Simulation summary

We ran PBEsol on substitutional Al on the Cd site (site 3 of 3) in ordered Cd₀.₅Zn₀.₅Te in P3m1, No. 156 (1 in 9) and found that its theoretical max. energy gap near EF is 0.626 eV and its theoretical HOMO-LUMO energy gap ΔEHL is 0.000 eV. When a neutral Mg vacancy (site 3 of 4) in Mg4SeTe3 in P3m1 (under -1% of biaxial strain in the (0001) plane (on the ordered crystal's own axes), 32-atom cell) is calculated with HSE03, the theoretical max. energy gap near EF is 2.758 eV, the theoretical HOMO-LUMO energy gap ΔEHL is 0.000 eV and the largest single-site spin moment (m_max) is 0.316 μ_B. We ran WC on substitutional Al on the Si site in GeSi₂O₆ in C2, No. 5 (1 in 8) and found that its theoretical max. energy gap near EF is 4.323 eV and its theoretical HOMO-LUMO energy gap ΔEHL is 0.020 eV. When a neutral He interstitial in Na3PaF8 in I4/mmm (24-atom cell) is calculated with LDA, the theoretical max. energy gap near EF is 4.534 eV and the theoretical HOMO-LUMO energy gap ΔEHL is 4.534 eV. We ran TPSS on hexagonal tungsten(VI) oxide in P6/mmm, No. 191 and found that its theoretical max. energy gap near EF is 0.533 eV and its theoretical HOMO-LUMO energy gap ΔEHL is 0.533 eV. Experiment gives WO3 (P6/mmm) a band gap of 2.81 eV (nanostructure, UV-vis diffuse reflectance). We ran HSEsol on rock-salt cadmium oxide and found that its theoretical max. energy gap near EF is 0.826 eV and its theoretical HOMO-LUMO energy gap ΔEHL is 0.826 eV. Measurements on it find an optical gap of 2.5 eV. When a neutral vacancy on the O sublattice (next to 2 Al and 1 Ge) in Ga₂Al₂GeO₈ in C2/m, No. 12 (39-atom cell) is calculated with HSE06@PBE, the theoretical max. energy gap near EF is 3.429 eV and the theoretical HOMO-LUMO energy gap ΔEHL is 3.429 eV. We ran HSE06 on ordered Sn₀.₅Si₀.₅O₂ in C222₁, No. 20 and found that its theoretical max. energy gap near EF is 4.714 eV and its theoretical HOMO-LUMO energy gap ΔEHL is 4.714 eV. We ran HSE06@PBE on alpha-cristobalite SiO2 in P41212 and found that its theoretical max. energy gap near EF is 7.369 eV and its theoretical HOMO-LUMO energy gap ΔEHL is 7.369 eV. In the lab, SiO2 (phase not stated) shows a band gap of 9.0 eV (300 K). When substitutional Ga on the Si site in Cs₂SiSe₄ in P1̄, No. 2 (1 in 4) is calculated with MS2, the theoretical max. energy gap near EF is 2.075 eV and the theoretical HOMO-LUMO energy gap ΔEHL is 0.000 eV. When a neutral vacancy on the P sublattice (site 1 of 2) in Al₇P₂As₅ in R3m, No. 160 (56-atom cell) is calculated with PBE (remark: doubtful: the moment doesn't fit the electron count, so bands are partly filled on this k-mesh), the theoretical max. energy gap near EF is 0.222 eV and the theoretical HOMO-LUMO energy gap ΔEHL is 0.000 eV. We ran HSEsol on substitutional Bi on the Hf site in a sheet of HfSSe (14.3% Bi) and found that its theoretical max. energy gap near EF is 1.878 eV and its theoretical HOMO-LUMO energy gap ΔEHL is 0.000 eV. When Li₄PH in C2/c, No. 15 is calculated with HSE06, the theoretical max. energy gap near EF is 1.845 eV and the theoretical HOMO-LUMO energy gap ΔEHL is 1.845 eV. We ran PBE on Ge substituting for Ga (site 1 of 3) in Ga3AlO6 in R3 (1 in 12) and found that its theoretical max. energy gap near EF is 2.579 eV and its theoretical HOMO-LUMO energy gap ΔEHL is 0.000 eV. When Al0.5Ga1.5O3 (alloy, monoclinic beta, C2/m) is measured, the band gap is 5.15 eV (film, XPS energy loss onset). We ran r2SCAN on substitutional Cl on the O site (next to 3 Mg and 1 Ti) in ordered inverse spinel magnesium orthotitanate (1 in 16) and found that its theoretical max. energy gap near EF is 3.924 eV and its theoretical HOMO-LUMO energy gap ΔEHL is 0.000 eV. When Cd₂SnO₄ (cadmium stannate) in Pbam, No. 55 is calculated with PBEsol, the theoretical max. energy gap near EF is 0.306 eV and the theoretical HOMO-LUMO energy gap ΔEHL is 0.306 eV. When a neutral S vacancy (next to 3 Hf) in HfSnS2Se2 in P3m1 (24-atom cell) is calculated with HSEsol (remark: doubtful: the moment doesn't fit the electron count, so bands are partly filled on this k-mesh), the theoretical max. energy gap near EF is 0.331 eV, the theoretical HOMO-LUMO energy gap ΔEHL is 0.000 eV, the total magnetic moment per cell is 1.5 μ_B and the largest single-site spin moment (m_max) is 0.191 μ_B. When a neutral Al-on-Ga antisite in GaAl3O6 in R3 (40-atom cell) is calculated with LDA, the theoretical max. energy gap near EF is 4.959 eV and the theoretical HOMO-LUMO energy gap ΔEHL is 4.959 eV. When GaAl3O6 (alloy, R-3c) is measured, the band gap is 7.88 eV (film, XPS energy-loss onset). When ordered In₀.₂₅Ga₀.₇₅Te₀.₅Se₀.₅ in P3m1, No. 156 is calculated with PBE+D3(BJ), the theoretical max. energy gap near EF is 0.425 eV and the theoretical HOMO-LUMO energy gap ΔEHL is 0.425 eV. We ran HSE06 on InGa5P5As in P3m1 and found that its theoretical max. energy gap near EF is 1.614 eV and its theoretical HOMO-LUMO energy gap ΔEHL is 1.614 eV. When Cl substituting for S (next to 2 Cd and 2 Zn) in CdZn2S3 in I-4m2 (1 in 15) is calculated with r2SCAN, the theoretical max. energy gap near EF is 1.994 eV and the theoretical HOMO-LUMO energy gap ΔEHL is 0.000 eV. When Tl₁₂SeI₁₁ in Imm2, No. 44 is calculated with r²SCAN+rVV10, the theoretical max. energy gap near EF is 1.980 eV and the theoretical HOMO-LUMO energy gap ΔEHL is 0.000 eV. We ran LDA on Sn substituting for Sb in LiZnSb in F-43m (1 in 8) and found that its theoretical max. energy gap near EF is 0.434 eV and its theoretical HOMO-LUMO energy gap ΔEHL is 0.000 eV. When As substituting for Se (site 1 of 4) in Cd3ZnSe4 in P3m1 (6.25% As) is calculated with HSE06, the theoretical max. energy gap near EF is 1.263 eV and the theoretical HOMO-LUMO energy gap ΔEHL is 0.000 eV. We ran r²SCAN+SOC on Al₃PAs₂ in Imm2, No. 44 and found that its theoretical max. energy gap near EF is 1.753 eV and its theoretical HOMO-LUMO energy gap ΔEHL is 1.753 eV. We ran HSEsol on substitutional Zn on the Al site in β-AlGaO₃ (25% Zn) and found that its theoretical max. energy gap near EF is 3.801 eV, its total magnetic moment per cell is 1 μ_B and its largest single-site spin moment (m_max) is 0.277 μ_B. Measurements on AlGaO3 (alloy, R-3c) find a band gap of 6.45 eV (film, XPS energy-loss onset). We ran PBEsol on InGaAlAs₃ in Pm, No. 6 and found that its theoretical max. energy gap near EF is 0.393 eV and its theoretical HOMO-LUMO energy gap ΔEHL is 0.393 eV. When 2H ε-gallium selenide (under -0.75% of biaxial strain in the (0001) plane) is calculated with PBE+D3(BJ), the theoretical max. energy gap near EF is 0.967 eV and the theoretical HOMO-LUMO energy gap ΔEHL is 0.967 eV. Measurements on unstrained GaSe (P-6m2) find a band gap of 2.03 eV (300 K, quoted from Bube 1960). When a neutral vacancy on the Sn sublattice (9-fold site) in monoclinic ferroelectric SnPS₃ (40-atom cell) is calculated with HSE06, the theoretical max. energy gap near EF is 2.417 eV and the theoretical HOMO-LUMO energy gap ΔEHL is 0.196 eV. We ran mBJ on O substituting for N (site 1 of 4) in α-Si3N4 in P31c (1 in 16) and found that its theoretical max. energy gap near EF is 2.491 eV and its theoretical HOMO-LUMO energy gap ΔEHL is 2.305 eV. Experiment gives undoped Si3N4 (P31c) an optical gap of 5.6 eV (powder, diffuse reflectance edge). We ran r²SCAN+D3(BJ)-ATM on a neutral vacancy on the N sublattice (next to 1 Al, 2 Ga and 1 Sc) in ordered Sc₀.₂₅Ga₀.₂₅Al₀.₅N in Pm, No. 6 (32-atom cell) and found that its theoretical max. energy gap near EF is 1.395 eV and its theoretical HOMO-LUMO energy gap ΔEHL is 0.416 eV. When substitutional As on the S site in Ag₃SBr (silver sulfide bromide) in R3, No. 146 (1 in 7) is calculated with PBEsol, the theoretical max. energy gap near EF is 0.475 eV and the theoretical HOMO-LUMO energy gap ΔEHL is 0.000 eV. When Ag3SBr (cubic anti-perovskite, Pm-3m) is measured, the band gap is 0.97 eV (film, photothermal deflection spectroscopy).